First-principles data

| Crystal | Space group | System | Method | Remark | Result | experimental value |
|---|---|---|---|---|---|---|
| Ta6NbN7 | Amm2 | neutral N vacancy (site 4 of 4), 28-atom cell, from the pure elements | vdW-DF | doubtful: it includes the strain energy of another functional's geometry | formation energy 4.90 eV | - |
| tetragonal Li1 N2 V1 | #122 | - | DFT-HSE06 | - | computed widest gap near the Fermi level 2.269 eV; computed gap between filled and empty levels 2.269 eV | - |
| tetragonal Al1 Ba1 Ga1 | #129 | - | MACE-MPA-0 (machine-learned potential) | - | lowest optical phonon at the zone centre (negative if imaginary) 60.55 cm⁻¹ | - |
| orthorhombic O7 Si2 Sr1 Ti1 | #63 | substitutional Fe impurity at the Ti site, 1-in-4 replacement | DFT-r2SCAN | - | computed gap between filled and empty levels 0.936 eV | - |
| monoclinic As1 Fr1 Se3 | #4 | - | DFT-PBEsol | - | electron effective mass 0.67 electron masses | - |
| IrNiSn4 | P4/mmm | (101) surface, 3.6 Å film | r2SCAN+rVV10 | - | surface energy 0.99 J/m² | - |
| orthorhombic Ga5 Ni1 Sc6 | #65 | - | PET-OMat-S (machine-learned potential) | - | volume 18.4 Å³ per atom | - |
| tetragonal Co2 Ga1 Sc3 | #123 | substitutional Ni impurity at the Co site, 1-in-8 replacement | HSE12s | - | density of states within about 0.4 eV of the Fermi level 0.378 states/eV per atom; spin polarisation near the Fermi level 18.04 %; net spin moment of the cell 6.248 μB; largest spin moment on one atom 1.849 μB | - |
| monoclinic Ga1 Ge7 Ti4 | #5 | - | r2SCAN+rVV10+SOC | - | density of states within about 0.4 eV of the Fermi level 0.272 states/eV per atom | - |
| orthorhombic magnesium orthogermanate (Mg2GeO4) | #70 | - | r2SCAN+D3(BJ)-ATM | - | electron effective mass 0.35 electron masses | - |
| hexagonal B1 Fe6 Ga1 In1 | #174 | - | PBEsol+DMFT | - | computed band gap 0.00 eV | - |
| Zn3S2Te | Imm2 | - | DFT-HSE06 | - | lattice constant a 4.011 Å; lattice constant b 12.03 Å; lattice constant c 5.643 Å | - |
| Ni2In3 | P-3m1 | Ru substituting for Ni, 1 in 12 | DFT-PBEsol | - | density of states within about 0.4 eV of the Fermi level 0.388 states/eV per atom | - |
| rhombohedral scandium(III) fluoride | #167 | neutral F monovacancy, supercell of 32 atoms | DFT-r2SCAN | - | computed widest gap near the Fermi level 5.638 eV; computed gap between filled and empty levels 0.948 eV | - |
| Nb3FeCu | Fmmm | - | GAM | doubtful: it includes the strain energy of another functional's geometry | formation energy 0.36 eV per atom | - |
| trigonal Ce1 O6 Ti2(11-20) slab | #162 | thickness t = 10.1 Å | r2SCAN+rVV10 | - | ionization energy 7.35 eV | - |
| trigonal Cu1 Pd2 Sc3(10-10) slab | #164 | thickness t = 4.0 Å | DFT-r2SCAN | - | mean distance to the nearest neighbour 2.610 Å; distance between the film's outermost nuclei 2.727 Å; shortest distance between two atoms 2.530 Å | - |
| orthorhombic As2 Ga3 Sb1(110) slab | #36 | thickness t = 12.1 Å | SCAN+rVV10 | - | ionization energy 5.00 eV | - |
| B2 uranium monoarsenide(110) slab | - | thickness t = 7.3 Å | DFT-r2SCAN | - | density of states within about 0.2 eV of the Fermi level 0.845 states/eV per atom; spin polarisation near the Fermi level 83.97 %; largest spin moment on one atom 2.876 μB | - |
| HfZr4NbN6 | P3m1 | Se substituting for N (site 6 of 6), 1 in 18 | TM | - | density of states within about 0.4 eV of the Fermi level 0.342 states/eV per atom | - |
| monoclinic Hf1 La1 N3 Nb1(100) slab | #11 | thickness t = 5.6 Å | vdW-DF-C09 | doubtful: it includes the strain energy of another functional's geometry | surface energy 2.39 J/m² | - |
| hexagonal niobium disilicide(11-20) slab | - | thickness t = 4.0 Å | DFT-PBEsol | - | computed band gap 0.00 eV | bulk NbSi2 (P6222): band gap = 0 eV (a metal, no gap) |
| Al2 Hf1 Ti2 | - | (100)-cut slab, thickness ≈ 7 Å, indices referred to the ordered cell, Ga substituted for the outermost Al | DFT-PBEsol | - | work function 3.99 eV | - |
| tetragonal Al2 Ir2 Ni1 Ru3(110) slab | #123 | thickness t = 7.7 Å | DFT-HSE06 | - | work function 5.06 eV | - |
| rhombohedral Mg3 Se7 Zn4 | #160 | substitutional Al impurity at the Zn site (site 3 of 4), with 8.33% aluminum | DFT-HSE06 | - | computed gap between filled and empty levels 0.000 eV | - |
| tetragonal Ag2 Cu1 Mg1 | #139 | - | DFT (LDA) | doubtful: it includes the strain energy of another functional's geometry | formation energy -0.09 eV per atom | - |
| trigonal ordered TaMoS1.5Se2.5 | #156 | neutral antisite Ta on the Mo sublattice (site 2 of 2), 36-atom host supercell, chemical potentials taken from the elemental phases | r2SCAN+rVV10 | - | formation energy -0.40 eV | - |
| orthorhombic Fe1 H1 Ti1 | #51 | - | SOGGA11 | - | density of states within about 0.4 eV of the Fermi level 0.717 states/eV per atom | - |
| tetragonal germanium disulphide (GeS2) | #137 | substitutional Co impurity at the Ge site, 1-in-8 replacement | DFT-PBEsol | doubtful: the moment doesn't fit the electron count, so bands are partly filled on this k-mesh | net spin moment of the cell 3.202 μB; largest spin moment on one atom 1.824 μB | - |
| monoclinic Cu2 Hf1 Se3 | #11 | - | r2SCAN+D3(BJ) | - | mean spacing of the layers 6.202 Å | - |
| monoclinic Ag1 Ni1 Se3 | #12 | - | DFT-r2SCAN | - | density of states within about 0.2 eV of the Fermi level 0.372 states/eV per atom | - |
| rhombohedral ordered AlP0.6As0.2Sb0.2 | #160 | substitutional N impurity at the As site, 1-in-4 replacement | DFT-r2SCAN | - | lattice constant a 3.944 Å; lattice constant c 48.51 Å; mean distance from the doped site to its 4 nearest neighbours 2.026 Å; change in volume per atom -3.782 % | - |